Simulation summary

Ba2Si2O5Cl2 [R32], gap: HSE06 by the Bethe-Salpeter equation (on r2SCAN's bands, from HSE06's gap) => photon energy of the first bright exciton (counted from HSE06's gap) 5.49 eV
NaCaP [F-43m] by an optimally tuned hybrid => computed band gap 3.16 eV
VO2 [Cmcm] by r2SCAN+U => largest atomic moment 0.95 μB, magnetisation 0.21 T, lead of parallel spins over the best other order 12 meV per magnetic atom
SiH2Cl2 [Pbcn] by r2SCAN+rVV10 => formation energy -0.77 eV/atom
Cs2AgBSe4 [P-1] by r2SCAN+rVV10 => volume 31.4 Å³/atom
Ba3SrNb2O9 [P6_3/m] by r²SCAN => density 5.56 g/cm³, energy above competing phases -28 meV/atom, cohesive energy 6.27 eV/atom
La2Hg [I4/mmm] by a learned potential, on a structure that the potential relaxed and DFT didn't => volume by a learned potential, on a structure that it relaxed and DFT didn't 31.55 Å³ per atom, formation energy by a learned potential, on a structure that it relaxed and DFT didn't -0.388 eV per atom, energy above rivals by a learned potential, on a structure that it relaxed and DFT didn't 35 meV per atom
Zn2P2S6 [R-3] by r2SCANh => computed band gap 3.20 eV; vs experiment: Zn2P2S6 (C2/m): band gap = 3.4 eV
Cs2ZnSn [Cmcm] by r²SCAN => density 4.23 g/cm³, energy above competing phases -33 meV/atom, cohesive energy 1.78 eV/atom
Mg4V2O9 [P-1], spin polarisation off by r²SCAN => volume 10.5 Å³/atom
Rb2PtP2 [Cmcm] by GGA-PBE => volume 30.0 Å³/atom
SrLaFe2O6 [C2] by r²SCAN => net magnetic moment 0.00 μB/atom